SevenNet-l3i5+D3(BJ) (machine-learned potential) gives post-perovskite MgGeO3 [Cmcm] an atomic volume of 9.2 A^3/atom. As measured, MgGeO3 (C2/c) has a volume of 10.88 Å³/atom (293 K, diffraction).

PBEsol+U gives a 2D sheet of NiV<sub>2</sub>O<sub>6</sub> (nickel metavanadate) (biaxial strain ε<sub>∥</sub> = +1.5%) a conduction band minimum below the vacuum level of 4.43 eV.

DFT-PBE predicts that BN (boron nitride) [P-6m2] (remark: doubtful: it includes the strain energy of another functional's geometry) has a ΔE relative to the WZ phase of 2511 meV atom⁻¹.

BLYP predicts that Ga<sub>6</sub>SbBi<sub>5</sub> [Cm] (remark: doubtful) has an average DOS within approximately ±0.4 eV of the Fermi level of 0.166 states/eV per atom.

DFT-PBE predicts that Zn<sub>3</sub>CdSe<sub>2</sub>Te<sub>2</sub> [P-4m2] has an effective mass of electrons of 0.07 m₀.

MACE-MPA-0 (machine-learned potential) gives YLiOTe [P3m1] (remark: without LO-TO splitting) a highest phonon wavenumber at q = 0 (without LO–TO splitting) of 440 cm^-1.

GW (G0W0@PBE) gives SnNi<sub>2</sub>Sc<sub>2</sub>Te [R3m] a calculated minimum direct band gap of 1.046 eV.

PET-OMat-S (machine-learned potential) gives MoTa [Cmmm] (+2.25% equibiaxial strain in (100)) (remark: without LO-TO splitting) a highest phonon wavenumber at q = 0 (without LO–TO splitting) of 192 cm^-1.

DFT-PBE predicts that Cd<sub>2</sub>SSe [R3m] ([11-20]–[0001] shear strain: +5.4%) (remark: doubtful: the differences between the cells may be largely numerical noise or rounding) has an effective mass of electrons of 0.08 m₀.

TPSS predicts that half-Heusler NiMnSb [F-43m] has an average DOS within approximately ±0.2 eV of the Fermi level of 0.236 states/eV per atom, a mean carrier speed at the Fermi energy of 8.353 10⁵ m/s, an electron spin polarization in an energy window around E<sub>F</sub> of 94.98 % and a largest atomic spin magnetic moment of 3.690 Bohr magnetons. As measured, it has an ordered moment of 3.85 μB (half-Heusler, for Mn, spin moment only, XMCD sum rules).

DFT (LDA) gives Zn<sub>5</sub>HgTe<sub>6</sub> [Cm] an effective mass of electrons of 0.07 m₀.

DFT (LDA) predicts that MoSeTe [R3m] has an atomic volume of 21.4 A^3/atom.

DFT-PBE gives Sn<sub>2</sub>Zn<sub>3</sub>Pt<sub>3</sub> [Pmm2] an enthalpy of formation of -0.29 eV per atom.

DFT (r2SCAN) predicts that RuV<sub>3</sub>Ca<sub>4</sub>O<sub>12</sub> [I4/mmm] has a magnetic moment per atom of 0.02 μB per atom.

r²SCAN+D3(BJ) predicts that In<sub>4</sub>Se<sub>3</sub>S [P3m1] ([11-20]–[0001] shear strain: +4.5%) has a mean nearest-neighbour distance of 2.613 angstrom, a shortest S nearest-neighbour distance of 2.549 angstrom and a d<sub>max</sub> from S to its first coordination shell of 2.551 angstrom.

DFT-PBEsol predicts that spinel magnesium thioaluminate (remark: without LO-TO splitting) has a highest phonon wavenumber at q = 0 (without LO–TO splitting) of 423 cm^-1.

DFT (LDA) gives NbZrO<sub>4</sub> [P2<sub>1</sub>] an enthalpy of formation of -3.52 eV per atom.

DFT (r2SCAN) predicts that Ge<sub>11</sub>C [P3m1] (+0.8% equibiaxial strain in (0001)) has an out-of-plane strain ε<sub>⊥</sub> for the (0001) orientation of -0.289 %.

DFT (r2SCAN) gives Ni2PAs [C2/m] (+2.4% biaxial strain in the (100) plane, other dimensions held) a calculated band gap of 0.00 eV.

AM05 gives CaH<sub>12</sub>O<sub>6</sub>I<sub>2</sub> [P321] (lattice fixed to that of CaH<sub>12</sub>O<sub>6</sub>Br<sub>2</sub>) a calculated minimum direct band gap of 3.925 eV.

GFN1-xTB (tight binding) predicts that MoWS<sub>4</sub> [P-3m1] (+0.5% equibiaxial strain in (0001)) has an atomic volume of 17.4 A^3/atom.

mBJ predicts that AlGa<sub>2</sub>As<sub>2</sub>Sb [Imm2] (-2.25% [100] uniaxial strain) has a calculated band gap of 1.07 eV.

DFT-PBE gives MoVSe4 [P-6m2] a magnetic moment per atom of 0.15 μB per atom.

rigid-ion Morse (force field) gives ZrAl<sub>2</sub>BaO<sub>6</sub> [P4/mmm] (remark: without LO-TO splitting) a highest phonon wavenumber at q = 0 (without LO–TO splitting) of 883 cm^-1.

SevenNet-l3i5 (machine-learned potential) gives Ta<sub>2</sub>Li<sub>16</sub>N<sub>8</sub>O [R-3] an enthalpy of formation of -0.95 eV per atom.

DFT-PBE predicts that Co (cobalt) [Fm-3m] has a magnetic moment per atom of 1.70 μB per atom. As measured, it has a saturation moment per atom of 1.7 μB (fcc, approximate value).

DFT-PBE gives wurtzite gallium(III) nitride (-1% equibiaxial strain in (0001)) a min. optical phonon freq. at Γ (imag. as negative) of 135.2 cm^-1, a relative permittivity ε<sub>r</sub> (electronic contribution, averaged over directions) of 5.938 and a n<sub>∞</sub> (orientational average) of 2.437. Measurements on unstrained GaN (P63mc) find an electronic permittivity of 5.5. Measurements on unstrained GaN (hexagonal, P63mc) find a refractive index of 2.33 (at 1240 nm, at 1 eV).

DFT-PBEsol gives AlIn<sub>4</sub>Y<sub>3</sub>N<sub>8</sub> [C222] (+4.5% [100] uniaxial strain) a d<sub>max</sub> from Al to its first coordination shell of 2.329 angstrom and an average transverse strain of -0.971 %.

DFT-PBE predicts that Sn<sub>2</sub>GaAuO<sub>6</sub> [R3] (remark: doubtful: it includes the strain energy of another functional's geometry) has an enthalpy of formation of -1.03 eV per atom.

DFT (LDA) gives cubic STO (-1% [110] uniaxial strain) a calculated band gap of 1.78 eV. When unstrained SrTiO3 (Pm-3m) is measured, the band gap is 3.24 eV (powder, diffuse reflectance).

DFT-PBE gives AlBiO<sub>3</sub> [R-3c] an enthalpy of formation of -2.02 eV per atom.

DFT-PBE gives GaAuMn<sub>6</sub>C<sub>2</sub> [P4/mmm] a largest atomic spin magnetic moment of 2.647 Bohr magnetons.